Computed values

formula  space group  case  method  calculated smallest direct gap [eV]  observed
ordered TiS₁.₇₅Se₀.₂₅  P3m1  keeping the Sn₄S₇Se lattice  r2SCAN+D3(BJ)  0.274  -
AlGa₂ScN₄  P-42m  at a pressure of 16 GPa  GW (G0W0@PBE)  4.573  -
PbBr₄  P-43m  -  LDA (VWN)  0.347  -
SnHfSr₂O₆  Fm-3m  -  HSE  5.432  -
SnMg₄SiO₈  P3m1  +1% uniaxial deformation along [0001]  HSE06@PBE  4.676  -
B₄N₃P  Pmm2  -  LDA  0.972  -
Ta₂CaBa₃O₉  P6₃/mmc  -  HSE06@PBE  5.433  -
cuprite Cu₂O  -  at a pressure of 4 GPa  TPSS  0.602  Cu2O (Pn-3m) at ambient pressure: band gap = 2.2 eV (0 K)
TiO₂  Pnma  [100], [010] shear strain component = +2.25%  GGA-PBEsol  3.275  unstrained TiO2 (anatase, I41/amd): smallest direct gap = 3.98 eV (experiment quoted from earlier work)
ZrSn3C4  P-43m  +1.5% uniaxial strain along [001]  LDA  1.931  -
HfZrBr4Cl4  P2  +3% uniaxial strain along [100]  GGA-PBE  2.918  -
MgIn2S2Se2  C2  -  PBE0@PBE  3.079  -